Computed values

Ga3AlSb4 (space group P-43m, no. 215); PET-OMAD-S (machine-learned potential); V/N 29 Å^3/atom
InGaO3 (space group C2/m, no. 12), 2 GPa; PBE; V/N 12 Å^3/atom [observed: InGaO3 (P63/mmc) at ambient pressure: volume 11.42 Å³/atom (diffraction)]